MACE-MPA-0 (machine-learned potential) predicts that an oxygen-on-carbon substitution (O_C) in MgZrInC (No. 187) (1 of 8 replaced) has a substitutional energy of -4.5 eV. PET-OMAD-S (machine-learned potential) gives a (100) slab of ordered CdSe0.4Te0.6 (No. 119) (thickness t = 9.0 Å) an E_surf of 0.3 J m-2. revPBE predicts that the (100) surface of tetragonal ZrOS (P4/nmm) (10.7 Å film) has a theoretical bandgap of 1.5 eV. PET-OMat-S (machine-learned potential) predicts that orthorhombic TiNiSi (Pnma) has a mean atomic volume of 13 Å³/atom. In experiments on it, the volume is 13.19 Å³/atom (diffraction). r²SCAN gives an arsenic-on-germanium substitution (As_Ge) in ordered Si0.5Ge0.5 (No. 166) (in-plane biaxial strain of -1%, (0001) orientation (pseudocubic {111}), 1-in-14 substitution) (remark: doubtful: it includes the strain energy of another functional's geometry) a substitutional energy of 0.5 eV. PBEsol gives a neutral vacant tantalum site (Va_Ta) in HfTaNbN3 (No. 11) (24-atom simulation cell, with respect to the elemental phases) an energy of formation of 0.6 eV. PBEsol predicts that a (11-20) slab of Sn2CGe (No. 156) (thickness t = 3.9 Å) has an electron affinity (EA) of 4.2 eV. MACE-MPA-0+D3(BJ) (machine-learned potential) gives a (100) slab of InScO3 (No. 12) (thickness t = 11.5 Å) an E_surf of 1.2 J m-2. PBEsol predicts that ilmenite-type MgSnO3 (R-3) has an a-axis length of 5.279 Å, a length of lattice vector c of 14.10 Å, a density ρ of 5.593 g/cm³, an average nearest-neighbour interatomic distance of 2.045 Å and a closest atom–atom distance of 2.041 Å. Experimentally, it has a = 5.25, c = 14.09 Å (ilmenite, X-ray diffraction). r2SCAN+D3(BJ) gives a lead-on-indium substitution (Pb_In) in GaInO3 (No. 161) (25% Pb doping) a maximum atom-resolved spin moment of 0.207 μ_B. PET-OMat-S (machine-learned potential) predicts that a (010) slab of PdNiGeSi (No. 11) (thickness t = 6.9 Å) has an E_surf of 1.2 J m-2. HSE06 predicts that a (11-20) slab of NaCuCl2 (No. 156) (thickness t = 4.1 Å) has a VBM depth below vacuum of 5.7 eV. PBE+D3(BJ) predicts that NbSnS4 (No. 156) has a density of states within about 0.4 eV of the Fermi energy of 0.316 states/eV per atom. SevenNet-l3i5 (machine-learned potential) gives a neutral vacant hafnium site (Va_Hf) (next to 3 Ge and 4 Si) in ordered Hf0.5Ti0.5Si0.5Ge0.5 (No. 1) (32-atom simulation cell, with respect to the elemental phases) an energy of formation of 2.8 eV. PBEsol gives an oxygen-on-nitrogen substitution (O_N) (next to 2 In and 4 Sc) in YSc2InN4 (No. 123) (1 of 16 replaced) an a-axis length of 4.623 Å, a length of lattice vector c of 4.642 Å, an average bond length at the dopant site (6 nearest neighbors) of 2.370 Å and a per-atom volume change ΔV/V_0 of -0.124 %. PBE predicts that V substituting for Ti in BaSrTi2O6 (Imm2) (1 in 8) has a net spin magnetic moment per cell of 1.001 μ_B and a maximum atom-resolved spin moment of 0.790 μ_B. PBE predicts that the (110) surface of Fe3Ni2 (I4/mmm) (5.3 Å film) has a magnetic moment per atom of 2.0 μB per atom. r²SCAN gives Ti2HfCN2 (P3m1) a density of states within about 0.4 eV of the Fermi energy of 0.340 states/eV per atom. PBE predicts that a neutral aluminum-on-gallium antisite (Al_Ga) (site 3 of 5) in Ga5AlAs6 (No. 1) (24 atoms per supercell) has a theoretical largest gap near E_F of 0.698 eV and a theoretical E_LUMO − E_HOMO of 0.698 eV. PBEsol gives a (100) slab of BSbO4 (No. 82) (thickness t = 9.6 Å) an E_surf of 1.1 J m-2. PBEsol predicts that a gallium-on-tin substitution (Ga_Sn) in InSnO3Br (No. 47) (1 of 4 replaced) has a substitutional energy of 1.7 eV. LDA gives L11 PdPt (remark: doubtful) a density of states within about 0.4 eV of the Fermi energy of 1.523 states/eV per atom. PBEsol gives a two-dimensional crystal of rhombohedral GeSe (layer count 1) (remark: doubtful) an electron affinity (EA) of 3.8 eV. As measured, GeSe (Pnma) has an electron affinity of 4.27 eV (ionisation energy less the band gap). PBEsol gives a neutral O vacancy in Ba2CoWO6 (Fm-3m) (30-atom cell) a net spin magnetic moment per cell of 7 μ_B and a maximum atom-resolved spin moment of 2.363 μ_B. r2SCAN+D3(BJ) gives a two-dimensional crystal of YCI (No. 12) (2 ML) a cleavage energy of 0.3 J m-2. PBEsol gives Sb2Te3 (No. 71) a mean atomic volume of 31 Å³/atom. Measurements on Sb2Te3 (R-3m) find a volume of 31.97 Å³/atom (302 K, diffraction). r2SCAN+rVV10 gives the (001) surface of η-AuSn4 (Ccce) (9.8 Å film) (remark: doubtful) a density of states within about 0.2 eV of the Fermi energy of 0.428 states/eV per atom. HSE06@PBE gives a two-dimensional crystal of MgCd2Cl6 (No. 162) (layer count 1) a theoretical bandgap of 5.6 eV. PBEsol predicts that YFeCoB2 (I-4m2) has a mean atomic volume of 12 Å³/atom. r²SCAN gives a (11-20) slab of ordered Mg0.5Zn0.5O (No. 156) (thickness t = 6.5 Å) a VBM depth below vacuum of 5.9 eV. HSE06@PBE gives the (10-10) surface of GaAl5N6 (P31m) (9.4 Å film) a theoretical bandgap of 4.0 eV. r²SCAN gives M'-YTaO4 (No. 13) a theoretical largest gap near E_F of 4.504 eV and a theoretical E_LUMO − E_HOMO of 4.504 eV. In experiments on YTaO4 (P2/c), the optical gap is 5.1 eV (at an unstated temperature, from absorption and luminescence, on a powder).